Simulation summary

Calculations on 4H-SiC in P63mc (started as P63mc) with DFT (PBEsol) yield a volume of 10.3 Å³/atom. When SiC (R3m) is measured, the volume is 10.33 Å³/atom (diffraction). Calculations on tetragonal GeIn₂S₂Te₂ in I4̄m2 with PET-MAD-S 1.6 (machine-learned potential) yield a volume of 26.8 Å³/atom. With rev-vdW-DF2, we obtain for orthorhombic B₇InN₈ in Amm2 (pressurized to 4 GPa) a volume of 9.0 Å³/atom. With MACE-MPA-0 (machine-learned potential), we obtain for CrOsHgZn in P4mm (at 8 GPa) a volume of 15.1 Å³/atom. With optB88-vdW, we obtain for orthorhombic ordered Hf₀.₂Ti₀.₈N in Immm (pressurized to 8 GPa) a volume of 9.8 Å³/atom. Calculations on W3Mo2Si10 in C2/m (+1% uniaxial strain along [010]) with SevenNet-0 (machine-learned potential) yield a volume of 13.7 Å³/atom. With CHGNet 0.3.0 (machine-learned potential), we obtain for B4 OZn (+1.2% [0001] uniaxial strain) a volume of 12.4 Å³/atom. When unstrained OZn (P63mc) is measured, the volume is 11.90 Å³/atom (298 K, diffraction). With r²SCAN+rVV10+SOC, we obtain for Se in P3121 (at 1.5 GPa) a volume of 24.9 Å³/atom. As measured, Se (P3121) at ambient pressure has a volume of 26.10 Å³/atom (diffraction). With PBEsol+D3, we obtain for cubic InTe in Fm3̄m a volume of 28.5 Å³/atom. Measurements on it find a volume of 29.22 Å³/atom (diffraction). With r²SCAN+rVV10, we obtain for orthorhombic O₅Ta₂ in Cmmm ((100)-plane biaxial strain: +1%) a volume of 14.0 Å³/atom. In the lab, unstrained O5Ta2 (Pmmm) shows a volume of 12.73 Å³/atom (diffraction). Calculations on tetragonal Cu₃NiRu in I4mm with DFT (PBE) yield a volume of 12.2 Å³/atom. Calculations on monoclinic AlGaS₃ in Cm with MACE-MPA-0 (machine-learned potential) yield a volume of 19.6 Å³/atom.